Within r2SCAN+rVV10, AuOCl (P2_1/c, No. 14) is found to have an ε(0) of 7.7.
Within DFT-r2SCAN, Cs3Ta3O6(BO3)2 (P31m, No. 157) is found to have an ε(0) of 18.4.
NaTaO3 (R3c, No. 161) was studied in r2SCAN+rVV10, where its ε(0) equals 93.4. Measurements on NaTaO3 (Pnma) find a static permittivity of 113.8 (polycrystal, microwave measurement at 3.52 GHz).
beta-SrCN2 (R-3m) was studied in DFT-r2SCAN, where its ε(0) equals 7.3.